Calculations on BaHfSbP (Cm) with r2SCAN+SOC (remark: doubtful: it includes the strain energy of another functional's geometry) yield a ΔEf of -1.09 eV atom⁻¹.

With PET-OMAD-S (machine-learned potential), we obtain for stishovite (silicon dioxide) (P4₂/mnm) a compression modulus of 281 GPa. In experiments on it, the bulk modulus is 298 GPa (rutile, 300 K).

Calculations on Ba2ZnO3 (Immm) with DFT (PBEsol) yield a ΔEf of -1.98 eV atom⁻¹.

With r2SCAN+rVV10, we obtain for Cd2MnI5Cl (Cm) (+3% uniaxial strain along [100], other dimensions held) a highest spin moment of any atom of 4.538 μB, a strain energy of 4.350 meV/atom and an applied uniaxial stress (σ > 0 for tension) of 1.311 GPa.

With PET-OMAD-S (machine-learned potential), we obtain for MgZn7S6Se2 (P3m1) (remark: without LO-TO splitting) a highest Γ-point phonon frequency of 398 cm^-1.

Calculations on Cd₂Al₂S₂Se₃ (P3̄m1) with rVV10 yield a single-crystal elastic constant C13 of 20.53 GPa, a single-crystal elastic constant C33 of 58.44 GPa, a single-crystal elastic constant C44 of 12.66 GPa and a Poisson's ratio νH in the Hill approximation of 0.299.

Calculations on In₃GaTe₂SeS (Cm) (+4.5% shear deformation between [001] and [010]) with DD-RSH-CAM yield a calculated E_gap of 1.48 eV.

Calculations on Gd₃ScO (Pm3̄m) ((001) in-plane biaxial strain of +2.4%, no out-of-plane cell relaxation) with DFT (PBEsol) (remark: not the ground state) yield an avg. NN distance rNN of 2.645 angstrom, a d_min(Gd–first shell) of 2.413 angstrom and a largest Gd–ligand distance in the first coordination shell of 2.471 angstrom.

With DFT (r2SCAN), we obtain for CsNa₂RhCl₆ (R3̄) (at 6 GPa) a V/N of 23.4 Å³ per atom.

Calculations on InAuO₂ (P6₃/mmc) with hybrid DFT (HSE06) (remark: without LO-TO splitting) yield a highest Γ-point phonon frequency of 684 cm^-1.

With DFT (r2SCAN), we obtain for niobium diarsenide (C2/m) (-3% equibiaxial strain in (100)) a strain energy of 28.63 meV/atom and a mean in-plane normal stress in the tension-positive convention of -8.740 GPa.

With PET-OMat-S (machine-learned potential), we obtain for Na₄Br₃I (I4̄2m) a compression modulus of 13 GPa.

With DFT (r2SCAN), we obtain for Zr₄Al (I4/m) (remark: doubtful) a phonon-limited in-plane resistivity ρab at 300 K of 121.5 μΩ·cm, a phonon resistivity ρph parallel to c at T = 300 K of 92.15 μΩ·cm, a λe-ph of 1.192 and an electronic MFP λe (T = 300 K) of 1.367 nm.

With DFT (r2SCAN), we obtain for BaSbAsO₆ (P312) a calculated E_gap of 3.90 eV.

With hybrid DFT (HSE06), we obtain for BaAlGa2Si (I4mm) a calculated E_gap of 0.00 eV.

Calculations on copper aluminum sulfide (P3m1) with DFT (PBEsol) (remark: without LO-TO splitting) yield a highest Γ-point phonon frequency of 449 cm^-1. In experiments on CuAlS2 (I-42d), the highest zone-centre phonon is 446 cm⁻¹ (single crystal, 300 K, Raman scattering).

With PET-OMat-S+D3(BJ) (machine-learned potential), we obtain for LiCuGa₂Se₂S₂ (C2) (+2.4% equibiaxial strain in (010)) (remark: without LO-TO splitting) a highest Γ-point phonon frequency of 410 cm^-1.

Calculations on CoNiGa₂ (P4/mmm) with DFT (r2SCAN) yield a volumetric mass density of 8.986 g/cm3, an avg. NN distance rNN of 2.490 angstrom, an a-axis lattice constant of 4.019 angstrom, a c of 2.941 angstrom and a mean bond length between the Ga site and its 8 nearest neighbours of 2.490 angstrom.

Calculations on InGa₂P₂Sb (Cm) with DFT (r2SCAN) yield an a-axis lattice constant of 13.57 angstrom, a unit-cell edge length b of 4.115 angstrom, a c of 5.842 angstrom, a volumetric mass density of 4.920 g/cm3, an avg. NN distance rNN of 2.439 angstrom and a β angle of the conventional unit cell of 115.1 deg.

Calculations on MgCdTe₂ (Cm) with r2SCAN+D3(BJ) (remark: doubtful: it includes the strain energy of another functional's geometry) yield a ΔEf of -0.78 eV atom⁻¹.

Calculations on LiInTe2 (P-3m1) (+1.5% uniaxial strain along [11-20], other dimensions held) with DFT (PBEsol) yield a wavenumber of the lowest-lying optical phonon at the Brillouin zone centre (negative if imaginary) of 84.65 cm^-1.

With hybrid DFT (HSE06), we obtain for GaAl3BP5 (R3m) an electron effective mass m* of 0.23 m_0.

With HISS+SOC, we obtain for NaBiHf2O6 (Imm2) (-2% uniaxial strain along [001]) a calculated E_gap of 4.37 eV.

With DFT (r2SCAN), we obtain for Ba2Al3Si (P-6m2) (on the lattice of Ba2Ga3Si) a product of resistivity and electron mean free path along the c direction of 122.0 10⁻¹⁶ Ω m².